Calculated properties

| crystal | symmetry | system | measured | method | result |
|---|---|---|---|---|---|
| Y2TaRuSi2 | P-4m2, No. 115 | - | - | DFT (r2SCAN) | max. atomic-sphere spin moment ms 0.17 μ_B |
| CaAu2In | Fm-3m, No. 225 | Mössbauer signal from 197Au nuclei | - | DFT (r2SCAN) | QS(Au) 0.00 mm/s |
| LiCl | P6_3mc, No. 186 | - | - | DFT (r2SCAN) | Cl 3p electron count per atom (filled states) 5.8; occupied Cl 3p band center relative to the valence band maximum -0.92 eV |
| Ni7Pd5 | C2/m, No. 12 | - | - | DFT (r2SCAN) | shear elastic modulus 65.9 GPa; modulus of elasticity 177 GPa; Poisson's ratio σ 0.34; ρ 10.3 g/cc; incompressibility K 185 GPa; universal anisotropy index A^U 0.87 |
| Y2SbTe | R3m, No. 160 | - | - | r2SCAN+rVV10 | volume per atom 29.7 Å³ per atom |
| Y5NiSb2 | Pnma, No. 62 | - | - | r2SCAN+rVV10 | μ0M 0.062 T; degree of spin polarisation at the Fermi energy 37 % |
| W2Al | P-3m1, No. 164 | - | - | DFT (r2SCAN) | electric field gradient Vzz at W -3.27 ×10²¹ V/m²; EFG asymmetry parameter η at the W site 0.00; electric field gradient Vzz at Al 1.44 ×10²¹ V/m²; EFG asymmetry parameter η at the Al site 0.00; magnitude of e²qQ/h at the Al site 5.12 MHz; highest ν_NQR(Al) 1.54 MHz |
| Ca2Pd2Ag | Immm, No. 71 | - | - | DFT (r2SCAN) | volume per atom 21.8 Å³ per atom |
| Cu2Si | Cmmm | - | - | DFT (r2SCAN) | first-neighbor distance r(Cu–Cu) 2.52 Å; shortest Cu–Si bond length 2.53 Å |
| ordered In0.5Ga1.5Sn | Cmmm, No. 65 | - | - | DFT (r2SCAN) | density of states at the Fermi level with spin-orbit coupling 0.42 per eV per atom |
| Cu2VBr6 | C2/c, No. 15 | - | - | r2SCAN+U+rVV10 | shortest Cu–Br bond length 2.34 Å; shortest V–Br bond length 2.51 Å |
| α-KAlH4 | - | - | volume = 16.02 Å³/atom (diffraction) | DFT (r2SCAN) | volume per atom 15.2 Å³ per atom |
| SrPt2In2 | P2_1/m, No. 11 | - | - | DFT (r2SCAN) | imaginary part of the interband dielectric function at 3 eV 7.2; imaginary part of the interband dielectric function at 5 eV 4.7 |
| Pb3Bi2F12 | P1, No. 1 | - | - | DFT (r2SCAN) | average volume of lead atoms by Bader partitioning 21.0 Å^3; average volume of bismuth atoms by Bader partitioning 17.3 Å^3; average volume of fluorine atoms by Bader partitioning 13.9 Å^3 |
| BaRhGe3 | I4mm, No. 107 | - | - | DFT (r2SCAN) | D(EF) 0.35 per eV per atom |
| Rb2Cd2InCl7 | I4/mmm, No. 139 | - | - | r2SCAN+rVV10 | In 5p electron count per atom (filled states) 0.6; Cl 3p electron count per atom (filled states) 5.7; occupied Cl 3p band center relative to the valence band maximum -1.53 eV |